At the r²SCAN+U level, Zn3V4(PO4)6 [P-1] shows a net magnetic moment of 0.0 μB/atom. At the DFT-r2SCAN level, TiNbC [P3m1] shows a net magnetic moment of 0.2 μB/atom. At the DFT-r2SCAN level, Hf₄TiN₄ [I4/m, no. 87] shows a net magnetic moment of 0.0 μB/atom. At the DFT-r2SCAN level, V9S8 [P1] shows a net magnetic moment of 0.0 μB/atom. At the DFT-r2SCAN level, SrCo2As2 [I4/mmm] shows a net magnetic moment of 0.0 μB/atom. At the DFT-r2SCAN level, Nb₂Cr₂C₃ [C2/m, no. 12] shows a net magnetic moment of 0.0 μB/atom. According to DFT-r2SCAN, Ti2S3 [C2/m] has a net magnetic moment of 0.0 μB/atom. According to DFT-r2SCAN, Cu2O3 [R-3c] has a net magnetic moment of 0.0 μB/atom. At the DFT-r2SCAN level, LaCuMgFeO₆ [Pc, no. 7] shows a net magnetic moment of 0.0 μB/atom. According to DFT-r2SCAN, Mg₁₅Cr [P-6m2, no. 187] has a net magnetic moment of 0.0 μB/atom. At the r²SCAN+U level, chromium difluoride (CrF₂) [P2₁/c, no. 14] shows a net magnetic moment of 1.3 μB/atom. According to DFT-r2SCAN, Ba₆Sr₂Mg [C2/m, no. 12] has a net magnetic moment of 0.0 μB/atom. According to r²SCAN+U, Mo2O3 [R-3c] has a net magnetic moment of 0.0 μB/atom. At the DFT-r2SCAN level, GeVO2 [R-3m] shows a net magnetic moment of 0.0 μB/atom. At the DFT-r2SCAN level, Ba₂La₂Co₄O₁₁ [Pmmm, no. 47] shows a net magnetic moment of 0.0 μB/atom. At the r²SCAN+U level, Mn₂TiV₃(PO₄)₆ [P1, no. 1] shows a net magnetic moment of 0.0 μB/atom. At the DFT-r2SCAN level, YbSe₂ [P4/nmm, no. 129] shows a net magnetic moment of 0.2 μB/atom. At the r²SCAN+U+rVV10 level, Mg₂VBr₆ [P-31m, no. 162] shows a net magnetic moment of 0.0 μB/atom. According to DFT-r2SCAN, BaCrS₂ [P4/nmm, no. 129] has a net magnetic moment of 0.0 μB/atom. According to r²SCAN+U, MgGa₂V₃O₈ [C2/m, no. 12] has a net magnetic moment of 0.0 μB/atom. At the DFT-r2SCAN level, distorted rutile molybdenum dioxide shows a net magnetic moment of 0.0 μB/atom. At the DFT-r2SCAN level, FeTa₃S₆ [P6₃22, no. 182] shows a net magnetic moment of 0.0 μB/atom. According to DFT-r2SCAN, MgRu₂O₆ [P4₂/mnm, no. 136] has a net magnetic moment of 0.0 μB/atom. According to r²SCAN+U+rVV10, Ge₂MoF₈ [P-1, no. 2] has a net magnetic moment of 0.2 μB/atom. At the r²SCAN+U+rVV10 level, InCrF₃ [C2/m, no. 12] shows a net magnetic moment of 0.0 μB/atom. According to r²SCAN+rVV10, Ba₆Pd₂Au [C2/m, no. 12] has a net magnetic moment of 0.1 μB/atom. According to DFT-r2SCAN, Gd₂CBr [P6₃/mmc, no. 194] has a net magnetic moment of 3.7 μB/atom. At the r²SCAN+U+rVV10 level, CoTc₂O₈ [P-3m1, no. 164] shows a net magnetic moment of 0.3 μB/atom. According to r²SCAN+U, AgCoPaO₄ [Imma, no. 74] has a net magnetic moment of 0.0 μB/atom. According to r²SCAN+U+rVV10, Ba₂FeO₃Br [P4/nmm, no. 129] has a net magnetic moment of 0.0 μB/atom. According to r²SCAN+rVV10, Zn₂GaF₈ [P-1, no. 2] has a net magnetic moment of 0.1 μB/atom. Experimentally, CrSbSe3 (Pnma) has a saturation moment per atom of 0.6 μB (polycrystal, saturation magnetisation by VSM at 1.8 K). According to r²SCAN+rVV10, chromium antimony triselenide (CrSbSe₃) [Pnma, no. 62] has a net magnetic moment of 0.6 μB/atom.